Simulation summary

Bi3 Ga1 S3 Te3 (Pm, No. 6), under biaxial strain of -1.2% in the (001) plane; rev-vdW-DF2; onset of strong absorption (10 per μm): 1.424 eV; reflectance at 589 nm: 52.64 %; refractive index at 589 nm: 5.035; extinction coefficient at 589 nm: 2.470; refractive index at 193 nm: 1.141; extinction coefficient at 193 nm: 1.409
RhSbS (Pmn21); PET-MAD-S 1.6 (machine-learned potential); formation energy: -0.65 eV/atom
O4 Ru1 (C2/c, No. 15); rev-vdW-DF2; volume: 15.3 Å³/atom
Cu1 In3 Nd1 (I4mm, No. 107); LDA+U; volume: 21.8 Å³/atom
Br1 Cl3 Fr3 Rb1 (Amm2, No. 38); HSE; calculated smallest direct gap: 5.317 eV; median energy of the optical transitions: 11.66 eV
cubic LaFeO3; WC (remark: doubtful); formation energy: -2.66 eV/atom; vs measured: LaFeO3 (Pnma): formation enthalpy -1374 kJ/mol (298 K)
Cl6 Mn1 Rb2 (Fm-3m, No. 225), moments at tetrahedral angles; PBEsol+U; net magnetic moment: 0.00 μB/atom
WRh2Ga (I4/mmm); MACE-MPA-0 (machine-learned potential); elastic constant C44: 89.09 GPa; Poisson's ratio (Hill average): 0.354; longitudinal speed of sound in a polycrystal: 5.319 km/s; transverse speed of sound in a polycrystal: 2.527 km/s; elastic Debye temperature: 347.1 K
Cd4 Mn1 Pd5 (P4/mmm, No. 123), alternating spin-up and spin-down (001) planes; GGA-PBEsol; density of states within about 0.4 eV of the Fermi level: 0.320 states/eV per atom; largest spin moment on one atom: 3.857 μB
Ba1 Hf1 O8 Sb2 (C2/m, No. 12), under biaxial strain of +0.75% in the (001) plane; r²SCAN; volume: 17.2 Å³/atom
Ca1 Mn2 O5 (Pmmn, No. 59), uniaxial strain ∥ [001]: +2%; r²SCAN; volume: 10.4 Å³/atom
Zr2FeGaC (P4/mmm); PBEsol+DMFT (remark: not the ground state); largest lasting moment of a d shell in the paramagnet: 1.335 μB; largest instantaneous moment of a d shell: 2.105 μB; mass enhancement of the quasiparticles: 2.390
Nb1 O4 Zr1 (R-3m, No. 166); DFT-LDA; formation energy: -3.45 eV/atom
corundum-type V2O3 (R-3c, No. 167), uniaxial strain ∥ [11-20]: +2%; GGA-PBEsol (remark: doubtful); volume: 9.5 Å³/atom; vs measured: unstrained V2O3 (R-3c): volume 9.91 Å³/atom (diffraction)
ordered YAs0.5Sb0.5 (P3m1, No. 156), at a pressure of 3 GPa; SOGGA; volume: 25.3 Å³/atom
La1 O6 Sb1 Sn1 (P312, No. 149); GGA-PBEsol; calculated band gap: 3.20 eV
Au1 Cu1 In1 Pd1 (Pmmm, No. 47), at a pressure of 3 GPa; r²SCAN; lattice constant a: 3.837 Å; lattice constant b: 3.955 Å; lattice constant c: 4.151 Å; density: 12.70 g/cm³; mean distance to the nearest neighbour: 2.755 Å; shortest distance from Pd to its first shell of neighbours: 2.755 Å
C4 Zr5 (R-3m, No. 166); DFT-LDA (remark: doubtful: it includes the strain energy of another functional's geometry); formation energy: -0.88 eV/atom
Hf2 Mo1 Se2 Te4 (P3m1, No. 156); r²SCAN; density of states within about 0.2 eV of the Fermi level: 0.266 states/eV per atom
Hf5ZrMnCd5 (Imm2); GGA-PBEsol; volume: 19.7 Å³/atom
Au2 Co2 Hf1 Zn2 Zr1 (P-4m2, No. 115); HSE; calculated band gap: 0.00 eV
Ca1 Ge2 Mg1 P4 (I-4, No. 82); GGA-PBEsol (remark: doubtful: it relaxed to a cell whose proportions differ from the given one's by over 8%); calculated band gap: 0.57 eV
Cu4LiAl (C2/m), -1% uniaxial strain along [001]; r²SCAN; longest distance from Li to its first shell of neighbours: 2.596 Å; mean transverse strain: 0.326 %
Ba2 O6 Sr1 U1 (Fm-3m, No. 225); HSE; calculated smallest direct gap: 4.295 eV; hole mass (harmonic mean over directions): 1.525 m_e